{"compound": "Ga3P2As", "space_group": "I-4m2, No. 119", "method": "MS2", "remark": "doubtful: it includes the strain energy of another functional's geometry", "formation energy [eV/atom]": -0.37}
{"compound": "Ge2BiSb3S8", "space_group": "Cm, No. 8", "method": "rev-vdW-DF2", "remark": "doubtful: the gap is so narrow that the bands may be inverted", "effective mass of electrons [m0]": 1.88}
{"compound": "Hf3Ti5Si8", "space_group": "Pmm2", "system": "at 10 GPa", "method": "optB88-vdW", "calculated electronic band gap [eV]": 0.00}
{"compound": "ordered HfVS1.5Se2.5", "system": "free-standing 2D crystal", "method": "DFT-LDA", "magnetization M [Bohr magnetons per atom]": 0.13}
{"compound": "hexagonal Ge2Sb2Te5", "system": "at 3 GPa", "method": "rev-vdW-DF2", "dilatation ΔV/V [%]": -6.206}
{"compound": "hexagonal NiSb", "method": "PET-OMat-S (machine-learned potential)", "V/N [Å³ per atom]": 17.5, "experimental value": "volume 17.22 Å³/atom (diffraction)"}
{"compound": "monoclinic In2Ge2O7", "system": "+1% uniaxial strain along [010]", "method": "rev-vdW-DF2", "hole effective mass mh* harmonically averaged over directions [m0]": 1.322}
{"compound": "ordered GaAs0.2Sb0.8", "space_group": "Imm2, No. 44", "system": "+0.75% uniaxial strain along [100]", "method": "GGA-PBE", "total energy per atom referenced to zero strain [meV per atom]": 0.327, "σ_uniaxial (tensile > 0) [GPa]": 0.523}
{"compound": "Sr2RuSnO6", "space_group": "I4/m", "method": "GGA-PBE", "remark": "doubtful: it includes the strain energy of another functional's geometry", "formation energy [eV/atom]": -1.93}
{"compound": "Al2ScBSb4", "space_group": "P3m1, No. 156", "method": "PET-MAD-S 1.6 (machine-learned potential)", "minimum optical phonon frequency ω_min at the Γ point (imaginary modes negative) [cm⁻¹]": 19.91}
{"compound": "VTa3Se10", "space_group": "Amm2, No. 38", "method": "PET-OMAD-S (machine-learned potential)", "remark": "without LO-TO splitting", "maximum zone-center phonon frequency (no LO-TO splitting) [cm⁻¹]": 356}
{"compound": "Zr3V2N5", "space_group": "Immm", "method": "MACE-MPA-0 (machine-learned potential)", "remark": "without LO-TO splitting", "maximum zone-center phonon frequency (no LO-TO splitting) [cm⁻¹]": 543}
{"compound": "willemite-II Si3N4", "space_group": "I-43d", "method": "PET-OMat-S+D3(BJ) (machine-learned potential)", "V/N [Å³ per atom]": 9.6, "experimental value": "Si3N4 (P63/m): volume 10.39 Å³/atom (200 K, diffraction)"}
{"compound": "Hf3CoO4F6", "space_group": "Fm-3m, No. 225", "method": "PBE+U", "V/N [Å³ per atom]": 11.0}
{"compound": "Li2SbNbO6", "space_group": "R-3, No. 148", "system": "-1% uniaxial strain along [11-20]", "method": "HSE06@PBE", "calculated lowest direct band-gap energy E_dir [eV]": 5.246}
{"compound": "ordered In0.5Al0.5Sb", "space_group": "P3m1, No. 156", "system": "-1.2% biaxial strain in the (0001) plane", "method": "GGA-PBE", "minimum optical phonon frequency ω_min at the Γ point (imaginary modes negative) [cm⁻¹]": 37.71}
{"compound": "CoWGe", "space_group": "P-62m, No. 189", "system": "spins alternating (0001) planes", "method": "GGA-PBE", "mass per unit volume [g/cm³]": 12.87, "average nearest-neighbor distance ⟨dNN⟩ [angstrom]": 2.423}
{"compound": "ordered PtGe0.25Si0.75", "space_group": "R3, No. 146", "system": "on the lattice of Ni4GeSi3", "method": "GGA-PBE", "average DOS within approximately ±0.2 eV of the Fermi level [states/eV per atom]": 0.250}
{"compound": "SnNi2Ti", "space_group": "Fm-3m, No. 225", "method": "PET-OMat-S (machine-learned potential)", "V/N [Å³ per atom]": 14.3, "experimental value": "volume 14.11 Å³/atom (diffraction)"}
{"compound": "sylvanite (AgAuTe4)", "system": "-4.5% biaxial strain in the (100) plane", "method": "PBE+D3(BJ)", "V/N [Å³ per atom]": 25.5, "experimental value": "unstrained AgAuTe4 (P2/c): volume 27.81 Å³/atom (diffraction)"}
{"compound": "ordered MgS0.5Se0.375Te0.125", "space_group": "P3m1, No. 156", "method": "r²SCAN", "calculated electronic band gap [eV]": 1.92}
{"compound": "ZrSrO3", "space_group": "Pm-3m, No. 221", "system": "on the lattice of SrRuO3", "method": "GGA-PBE", "average nearest-neighbor distance ⟨dNN⟩ [angstrom]": 2.146, "⟨dNN⟩ (Zr site, 6-fold coordination) [angstrom]": 1.981}
{"compound": "ordered Zr0.5Ti0.5N", "space_group": "R-3m, No. 166", "system": "+3% biaxial strain in the (0001) plane, other dimensions held", "method": "PET-OMAD-S (machine-learned potential)", "total energy per atom referenced to zero strain [meV per atom]": 31.66, "average in-plane normal stress (+ tensile, − compressive) [GPa]": 15.12}
{"compound": "CoAg4Li2O4", "space_group": "P42/nmc, No. 137", "method": "r²SCAN", "magnetization M [Bohr magnetons per atom]": 0.29}